Computed values

formula & space group & case & method & result & expt. \\
\hline
orthorhombic CoCaSi₂(131) surface & Cmcm & treated as non-magnetic & r²SCAN & γ_surf 1.23 J m-2 & - \\
LTA-type zeolite silica & - & - & r²SCAN & net spin moment 0.00 μB per atom & - \\
GaTiF7 & Imma & - & r²SCAN & modulus of rigidity (G) 25 GPa; Young's modulus E 60 GPa & - \\
monoclinic FeAl (iron monoaluminide) & P2₁/m & treated as non-magnetic & r²SCAN & average volume per atom 11.7 Å³ per atom & FeAl (Pm-3m): volume = 12.32 Å³/atom (diffraction) \\
hexagonal GaNi₃Sb & P-6m2 & - & r²SCAN+rVV10 & average volume per atom 13.7 Å³ per atom & - \\
TlAgO2 & R-3m & - & r²SCAN & net spin moment 0.00 μB per atom & - \\
cubic RuTaAs & F-43m & - & HSE06 & computed smallest direct band-gap energy Eg,dir 1.76 eV; computed Eg^SOC 1.32 eV & - \\
monoclinic SrSi₄O₉ & P2₁ & - & an optimally tuned hybrid with spin-orbit coupling & computed electronic band gap 8.69 eV & - \\
monoclinic Ga₂NiMn & C2/m & - & r²SCAN & modulus of rigidity (G) 57 GPa; Young's modulus E 149 GPa & - \\
rhombohedral GaYSe₂ & R-3m & - & r²SCAN+rVV10 & enthalpy of formation -1.41 eV per atom & - \\
orthorhombic Mo₂Ta₂KSi₈N₁₆ & Amm2 & - & r²SCAN & enthalpy of formation -1.15 eV per atom & - \\
orthorhombic Y₂Se₂S & Pnma & - & r²SCAN+rVV10 & bulk modulus K 76 GPa & - \\
orthorhombic ordered Hf₀.₅Zr₀.₅O₂ & Pban & - & r²SCAN & D_calc 8.25 g/cm^3; energy relative to competing phases 38 meV atom⁻¹; cohesive energy of the solid 7.64 eV per atom & - \\
Hf2Cd2N & P-3m1 & (0001) surface & r²SCAN & γ_surf 0.94 J m-2 & - \\
rhombohedral Ca₄N₂Cl & R-3m & - & r²SCAN & net spin moment 0.00 μB per atom & - \\
orthorhombic TaHfLaO₆ & Pna2₁ & - & r²SCAN & D_calc 8.19 g/cm^3; energy relative to competing phases -2 meV atom⁻¹; cohesive energy of the solid 7.54 eV per atom & - \\
monoclinic Sn₂W₁₂Ta₁₈Cs₃Sb₄ & C2/m & - & r²SCAN+rVV10 & enthalpy of formation -0.13 eV per atom & - \\
tetragonal ordered Na₀.₈₇₅Li₀.₁₂₅ & P4/mmm & Cu at infinite dilution & r²SCAN & Cu solution energy E_sol 0.90 eV; dissolution energy of copper at saturation 0.97 eV; ΔV_rel(Cu) -41.7 Å³; ΔH_sol(saturation) − ΔH_sol(elemental reference) 0.07 eV & - \\
Mg12Hf11CrB47C & Cm & - & r²SCAN & maximum atomic magnetic moment μ_max 2.11 Bohr magnetons; μ_0M_s 0.00 T; absolute value of the spin polarization at EF 0.00 %; lowest energy among non-FM spin configurations, referenced to FM -55 meV per magnetic atom & - \\
orthorhombic Cu₃Se₂(112) surface & Imma & - & r²SCAN & electron work function 5.40 eV & - \\
rhombohedral Al₄AgBaSi₂(0001) surface & R-3m & - & r²SCAN & electron work function 1.68 eV & - \\
rhombohedral PtNiO₂ & R-3m & - & r²SCAN & modulus of rigidity (G) 84 GPa; Young's modulus E 223 GPa & - \\
Ag2Ga2Te3S & C2 & - & r²SCAN+rVV10 & modulus of rigidity (G) 17 GPa; Young's modulus E 46 GPa & - \\
hexagonal Sn₂Ir₃Y & P6mm & - & r²SCAN & modulus of rigidity (G) 78 GPa; Young's modulus E 199 GPa & - \\
monoclinic Bi₂Pd₅ & C2/m & - & r²SCAN & D_calc 12.47 g/cm^3; energy relative to competing phases -8 meV atom⁻¹; cohesive energy of the solid 3.84 eV per atom; electronic density of states at the Fermi level N(EF) 0.40 per eV per atom & - \\
monoclinic K₂H₆C₃(HCO₃)₂ & C2/c & - & r²SCAN+rVV10 & average volume per atom 10.4 Å³ per atom & - \\
Ba & Im-3m & - & r²SCAN & average volume per atom 65.0 Å³ per atom & volume = 62.50 Å³/atom (5 K, diffraction) \\
LiY4Si3 & I4/mcm & - & r²SCAN & computed electronic band gap 0.00 eV & - \\
half-Heusler FeTaSb & - & - & r²SCAN & average volume per atom 17.2 Å³ per atom & - \\
CuCrO4 & P-1 & (001) surface & r²SCAN+U+rVV10 & γ_surf 0.21 J m-2 & - \\
monoclinic Au₂CuLa₄As₈ & P2 & neutral La monovacancy & r²SCAN & vacancy-induced change in total magnetic moment 0.00 Bohr magnetons & - \\
orthorhombic Mg₇Ba₆F₂₆ & Immm & - & HSE06 & computed electronic band gap 9.41 eV & - \\